Computed values

| compound | symmetry | case | functional | remark | result | experiment |
|---|---|---|---|---|---|---|
| Mo2CoNiSi8 | P2/m | under 4 GPa | MACE-MPA-0 (machine-learned potential) | - | volume 13.8 Å³ per atom | - |
| MnBiS2Cl | C2/m | (001) biaxial strain, ε∥ = +3%, ε⊥ = 0 | GGA-PBEsol | - | mean electron mass 0.55 electron masses | - |
| SrAgFeO3 | P2/m | - | GGA-PBE | - | net moment 0.50 μB per atom | - |
| ordered LiTa0.5Nb0.5O3 | R-3 | under 6 GPa | GGA-PBEsol | - | volume 10.2 Å³ per atom | - |
| TiCrAlC | P-3m1 | P3m1 ordered phase, 17% dissimilar pairs | MACE-MPA-0 (machine-learned potential) | - | shear modulus (Hill average) 99.53 GPa; Young's modulus (Hill average) 245.1 GPa; highest zone-centre vibration of the computed cell 611.3 cm⁻¹; energy relative to the P63mc order 34.57 meV/atom; Poisson's ratio (Hill average) 0.231; longitudinal speed of sound in a polycrystal 7.824 km/s | - |
| cubic perovskite calcium metastannate | - | - | GGA-PBE | doubtful | hole mass (harmonic mean over directions) 1.042 m_e | - |
| GST-124 | - | sheet, uniaxially strained in-plane by +1%, normal to a shortest lattice vector, remaining dimensions unchanged | rSCAN | - | computed smallest direct gap 0.558 eV | - |
| magnesium monoxide | F-43m | - | vdW-DF2 | - | volume 12.7 Å³ per atom | MgO (Fm-3m): volume = 9.35 Å³/atom (300 K, diffraction) |
| orthorhombic barium titanium oxide | - | - | LDA | - | computed band gap 2.11 eV | BaTiO3 (tetragonal, P4mm): band gap = 3.2 eV (approximate) |
| Hf2Ag | I4/mmm | - | PET-OMat-S (machine-learned potential) | - | energy of formation -0.13 eV per atom | - |
| HfSiC2 | P63mc | -2.25% biaxial strain in the (0001) plane, other dimensions held | HSE06@PBE | - | computed smallest direct gap 1.478 eV | - |
| Pt2Pd2GeV | Pmmm | - | GGA-PBEsol | - | density of states within about 0.2 eV of the Fermi level 0.763 states/eV per atom | - |
| LiIn3 | Pm-3m | at the lattice parameters of YIn3 | GGA-PBEsol | - | shear modulus (Hill average) 9.91 GPa; Young's modulus (Hill average) 26.80 GPa; elastic constant C11 45.38 GPa; elastic constant C12 22.71 GPa; elastic constant C44 9.06 GPa; Poisson's ratio (Hill average) 0.352 | - |
| CdHgAsF | R3m | - | GGA-PBE | - | density 6.295 g/cm³; mean distance to the nearest neighbour 2.418 Å; lattice constant a 4.486 Å; lattice constant c 18.48 Å; mean distance from the F site to its 4 nearest neighbours 2.627 Å | - |
| PtPd5Ge2Si | Pm | - | GGA-PBE | - | shortest distance from Si to its first shell of neighbours 2.484 Å; longest distance from Si to its first shell of neighbours 2.625 Å | - |
| 6H-carborundum | P63mc | shear strain of +1.8% between the [11-20] and [0001] directions | HSE06@PBE | - | computed smallest direct gap 4.168 eV | unstrained SiC (cubic, F-43m): smallest direct gap = 6.0 eV (300 K) |